Computed values

r²SCAN+rVV10 run on Cd2HgTe3 (Pmn21), (100) surface plane, 4.6 Å film finished: electron affinity = 3.41 eV
PBEsol run on BaNiGe2 (R-3m), (11-20) surface plane, 6.1 Å film finished: surface energy σ = 0.81 J m-2
r2SCAN run on BaGeAs, (11-20)-oriented slab, about 9 Å thick, with Al for the outermost As finished: work function = 3.23 eV
LDA run on PdIn2 (Fm-3m), (111) surface plane, 14.7 Å film (remark: doubtful: it includes the strain energy of another functional's geometry) finished: surface energy σ = 0.94 J m-2
MACE-MPA-0 (machine-learned potential) run on Ti2PtNiAl2 (P-6m2) finished: formation enthalpy = -0.72 eV atom⁻¹
PBEsol run on CaScAu4 (P4/mmm), (101) surface plane, 13.3 Å film finished: work function = 4.34 eV
HISS run on HfTi4N5 (I4/mmm), Bi substituting for Hf, 1 in 5 (remark: doubtful: the cells may differ in a second way, such as a distortion that only some of them made, so their differences needn't come from the stated change) finished: DOS near E_F (about ±0.4 eV) = 0.172 states/eV per atom
r2SCAN run on UWC2 (Pnma), Re incorporated on the W sublattice (Re_{W}), 25% Re finished: DOS near E_F (about ±0.4 eV) = 1.005 states/eV per atom
PET-OMat-S (machine-learned potential) run on tetragonal Sr2FeReO6, (100) surface plane, 11.0 Å film finished: surface energy σ = 0.89 J m-2
rVV10 run on SnGe6Se3Te4 (Cm), neutral Se monovacancy (V_{Se}) (site 1 of 3), 42-atom cell, from the pure elements finished: E_f = 2.60 eV
r2SCAN run on C54 TiSi2 (Fddd) finished: a = 4.777 Å, b-axis length = 8.221 Å, length of lattice vector c = 8.529 Å [experimental value: a = 4.8, b = 8.27, c = 8.55 Å (quoted from Rosenkranz and Frommeyer, on the paper's own axes)]
PBEsol run on Pt3Au12Ag (P4/mmm), Zn incorporated on the Au sublattice (Zn_{Au}) (site 4 of 5), 1 in 24 finished: DOS near E_F (about ±0.4 eV) = 0.336 states/eV per atom
PBEsol run on Y4TaN5 (I4), (110) surface plane, 15.8 Å film finished: DOS near E_F (about ±0.2 eV) = 0.348 states/eV per atom
vdW-DF2 run on ordered HfSe1.2Te0.8 (Cm), atomically thin sheet, 1 layer (remark: doubtful: the gap is so narrow that the bands may be crossed or inverted) finished: computed smallest direct gap = 0.077 eV
r2SCAN run on Ti4Rh5Al (P4/mmm), (101) surface plane, 8.6 Å film finished: surface energy σ = 2.42 J m-2
PET-OMat-S (machine-learned potential) run on Nb3WS8 (R-3m) (remark: doubtful: it includes the strain energy of another functional's geometry) finished: formation enthalpy = -0.86 eV atom⁻¹